{"compound": "ordered Al₁.₇₅In₀.₂₅O₃", "space_group": "#6", "method": "DFT (r2SCAN)", "mean atomic volume [Å^3/atom]": 11.2}
{"compound": "rock-salt CaO", "space_group": "Fm-3m", "observed": "volume 13.91 Å³/atom (diffraction)", "method": "DFT (PBEsol)", "mean atomic volume [Å^3/atom]": 13.6}
{"compound": "Ge₆SiC", "space_group": "#156", "system": "ε_biax = +1.5% in the (0001) plane", "method": "PET-OMAD-S (machine-learned potential)", "mean atomic volume [Å^3/atom]": 20.0}
{"compound": "magnesium rhodium nickel carbide MgRh₂NiC", "space_group": "#123", "system": "ε_biax = -1.6% in the (110) plane", "method": "hybrid DFT (HSE06)", "mean atomic volume [Å^3/atom]": 11.9}
{"compound": "Ta2W3Mo2", "space_group": "R-3m", "method": "hybrid DFT (HSE06)", "mean atomic volume [Å^3/atom]": 16.2}
{"compound": "Ga₄SnSb₂Te", "space_group": "#121", "system": "8 GPa", "method": "hybrid DFT (HSE06)", "mean atomic volume [Å^3/atom]": 26.1}
{"compound": "ZnSiN₂", "space_group": "#122", "system": "5 GPa", "method": "DFT (LDA)", "mean atomic volume [Å^3/atom]": 9.7}
{"compound": "HgAl₄Sb₄S", "space_group": "#160", "method": "WC", "mean atomic volume [Å^3/atom]": 28.5}
{"compound": "HfTi4S10", "space_group": "C2/m", "system": "-1.6% biaxial strain in the (001) plane", "method": "r²SCAN+rVV10", "mean atomic volume [Å^3/atom]": 19.6}
{"compound": "GaAlBSbP2", "space_group": "C2", "method": "DFT (PBEsol)", "mean atomic volume [Å^3/atom]": 19.4}
{"compound": "ordered Hf₀.₅Ti₀.₅Nb₄", "space_group": "#65", "system": "ε_biax = +3% in the (010) plane", "method": "DFT (PBEsol)", "mean atomic volume [Å^3/atom]": 18.0}
{"compound": "bismuth selenide BiSe₂", "space_group": "#2", "method": "rVV10", "mean atomic volume [Å^3/atom]": 30.7}
{"compound": "In₄P₂AsSb", "space_group": "#156", "system": "ε_biax = -3% in the (0001) plane", "method": "DFT (r2SCAN)", "mean atomic volume [Å^3/atom]": 27.4}
{"compound": "yttrium lutetium zirconium phosphide Y₃LuZr₂P₆", "space_group": "#38", "method": "DFT (PBEsol)", "remark": "doubtful: it relaxed to a cell whose proportions differ from the given one's by over 8%", "mean atomic volume [Å^3/atom]": 20.1}
{"compound": "scandium gallium oxide Sc₃GaO", "space_group": "#194", "method": "MACE-MPA-0 (machine-learned potential)", "mean atomic volume [Å^3/atom]": 16.8}
{"compound": "KSbS₂", "space_group": "#15", "system": "uniaxial strain ∥ [010]: +1.5%", "method": "DFT (PBEsol)", "mean atomic volume [Å^3/atom]": 28.9}
{"compound": "InGaSSe", "space_group": "#160", "system": "ε_biax = -1% in the (0001) plane", "method": "vdW-DF-cx", "mean atomic volume [Å^3/atom]": 25.5}
{"compound": "intermetallic Nb₃Mo₄", "space_group": "#166", "method": "DFT (r2SCAN)", "mean atomic volume [Å^3/atom]": 16.6}
{"compound": "intermetallic ZrAgGa", "space_group": "#12", "method": "DFT (r2SCAN)", "mean atomic volume [Å^3/atom]": 18.4}
{"compound": "intermetallic Fe₈Ga₂AlZn", "space_group": "#2", "method": "DFT (r2SCAN)", "mean atomic volume [Å^3/atom]": 12.2}
{"compound": "calcium tantalum oxide Ca₂Ta₂O₇", "space_group": "#227", "system": "2.5 GPa", "observed": "Ca2Ta2O7 (Fd-3m) at ambient pressure: volume 12.67 Å³/atom (diffraction)", "method": "LAK", "mean atomic volume [Å^3/atom]": 13.0}
{"compound": "ScAuAg", "space_group": "I4mm", "method": "PET-MAD-S 1.6 (machine-learned potential)", "mean atomic volume [Å^3/atom]": 18.5}
{"compound": "Sc2PtPd", "space_group": "Fm-3m", "method": "DFT (PBEsol)", "mean atomic volume [Å^3/atom]": 17.3}
{"compound": "calcium tin oxide CaSnO₃", "space_group": "#148", "system": "ε_biax = +2% in the (0001) plane", "observed": "unstrained CaSnO3 (R-3): volume 13.29 Å³/atom (diffraction)", "method": "PET-OMAD-S (machine-learned potential)", "mean atomic volume [Å^3/atom]": 13.6}
{"compound": "ZnO", "space_group": "F-43m", "system": "-1.6% biaxial strain in the (110) plane", "observed": "unstrained ZnO (P63mc): volume 11.90 Å³/atom (298 K, diffraction)", "method": "Tersoff (force field)", "mean atomic volume [Å^3/atom]": 11.7}
{"compound": "Hf3TiPd2", "space_group": "P4mm", "method": "DFT (PBEsol)", "mean atomic volume [Å^3/atom]": 18.0}
{"compound": "Cd₂Sn₂AsP₃", "space_group": "#5", "method": "PET-MAD-S 1.6 (machine-learned potential)", "mean atomic volume [Å^3/atom]": 26.2}
{"compound": "Al₂CO", "space_group": "#115", "method": "DFT (PBEsol)", "mean atomic volume [Å^3/atom]": 11.1}
{"compound": "yttrium nickel boride YNiB₂", "space_group": "#38", "system": "2 GPa", "method": "r²SCAN+rVV10+SOC", "mean atomic volume [Å^3/atom]": 13.3}
{"compound": "GdSF", "space_group": "P4/nmm", "observed": "volume 16.75 Å³/atom (diffraction)", "method": "DFT (PBEsol)", "mean atomic volume [Å^3/atom]": 16.3}
{"compound": "intermetallic PdPtAg₁₀", "space_group": "#12", "method": "DFT (PBEsol)", "mean atomic volume [Å^3/atom]": 16.2}
{"compound": "wurtzite BP", "space_group": "P63mc", "system": "-2.4% uniaxial strain along [0001]", "observed": "unstrained BP (F-43m): volume 11.77 Å³/atom (diffraction)", "method": "MACE-MPA-0 (machine-learned potential)", "mean atomic volume [Å^3/atom]": 11.6}